According to HSEsol, a sheet of BiIn2SbTe6 (+2% uniaxial strain along a shortest lattice vector) (remark: doubtful: the step to a band edge, which was taken from another method's bands, may not hold here) has an electron affinity of 5.26 eV.
According to PBEsol, SbGaN2 in P3m1, #156 has a volume of 15.8 Å³ per atom.
According to PBE+rVV10L, cubic HfO2 in Fm-3m has a volume of 10.8 Å³ per atom. Experiment gives it a volume of 11.15 Å³/atom (diffraction).
At the PBE0@PBE level, LiInHf2O6 in R3, #146 (+1% strain applied along the [0001] axis) shows a calculated smallest direct gap of 6.630 eV.
According to PBE+D3(BJ), AgGaTe2 in I-42d (remark: doubtful: it includes the strain energy of another functional's geometry) has an energy of formation of -0.19 eV per atom. As measured, it has a formation enthalpy of -140.2 kJ/mol, or -0.3633 eV/atom.
At the PBEsol level, MnCo3 in P4/mmm, #123 (under biaxial strain of -2% in the (001) plane) shows a strain normal to the (001) plane of 2.836 %.
According to SevenNet-l3i5+D3(BJ) (machine-learned potential), disilicon hexaiodide in C2/m, #12 has a lowest optical phonon at the zone centre (negative if imaginary) of 20.36 cm⁻¹.
At the Stillinger-Weber (force field) level, Cd5ZnSSe5 in Pm, #6 shows a shear modulus (Hill average) of 32.61 GPa, a Young's modulus (Hill average) of 82.41 GPa, a Poisson's ratio (Hill average) of 0.264, a longitudinal speed of sound in a polycrystal of 4.276 km/s, a transverse speed of sound in a polycrystal of 2.423 km/s and an elastic Debye temperature of 269.9 K.
According to PBEsol, ordered In0.25Al0.75N in P3m1, #156 (-2.4% strain applied along the [0001] axis) has a lowest optical phonon at the zone centre (negative if imaginary) of 93.65 cm⁻¹.
According to MACE-MPA-0 (machine-learned potential), Al4ZrC4 in P-3m1, #164 (at 8 GPa) has a volume of 11.5 Å³ per atom.
At the PBEsol level, Mg2CdCaSe4 in Cm, #8 (under biaxial strain of +1% in the (001) plane) shows a mean electron mass of 0.18 electron masses.
At the LDA level, ScSbSeTe2 in P2_1/m, #11 (remark: without LO-TO splitting) shows a top optical phonon of 254 cm⁻¹.